First-principles data

| Compound | Symmetry | System | Theory | Remark | Result | measured |
|---|---|---|---|---|---|---|
| Hg$_2$AsF | R3m, no. 160 | - | DFT (PBEsol) | doubtful | Fermi-surface average of v$_F$ 5.273 10⁵ m/s | - |
| Mg2AgPt | Fm-3m | at 8 GPa | DFT (PBEsol) | doubtful | Fermi-surface average of v$_F$ 10.66 10⁵ m/s | - |
| ZrN | P63/mmc | on the lattice of NbN | AM05 | doubtful | Fermi-surface average of v$_F$ 5.386 10⁵ m/s | - |
| PtCu3 | Pm-3m | - | r2SCAN meta-GGA | doubtful | Fermi-surface average of v$_F$ 6.478 10⁵ m/s | - |
| SnInAg | Cm, no. 8 | -1% biaxial strain parallel to (010) | RPBE | doubtful | Fermi-surface average of v$_F$ 10.33 10⁵ m/s | - |
| PbZnS$_2$ | P4mm, no. 99 | - | LDA (VWN) | - | Fermi-surface average of v$_F$ 4.719 10⁵ m/s | - |
| delafossite CrPdO$_2$ | - | - | DFT (PBEsol) | not the ground state | Fermi-surface average of v$_F$ 2.769 10⁵ m/s; largest on-site spin moment 2.607 Bohr magnetons | ordered moment = 2.2 μB (delafossite, single crystal, for Cr, 2 K, single-crystal neutron diffraction) |
| CuSiSb2 | P4/mmm | - | PW91+SOC | doubtful | Fermi-surface average of v$_F$ 9.462 10⁵ m/s | - |
| AlVGe2 | R3m | - | TPSS | - | Fermi-surface average of v$_F$ 2.304 10⁵ m/s | - |
| bcc Au | - | - | DFT-LDA | - | Fermi-surface average of v$_F$ 14.21 10⁵ m/s; elastic stiffness coefficient c$_{11}$ 183.1 GPa; elastic stiffness coefficient c$_{12}$ 193.8 GPa; elastic stiffness coefficient c$_{44}$ 76.16 GPa | - |
| GaInNSb | R3m, no. 160 | -1.6% axial strain in the [0001] direction | DFT (PBEsol) | doubtful | Fermi-surface average of v$_F$ 4.116 10⁵ m/s; total energy per atom referenced to zero strain 1.600 meV per atom | - |
| Se | C2/m, no. 12 | - | revPBE | - | Fermi-surface average of v$_F$ 5.577 10⁵ m/s | - |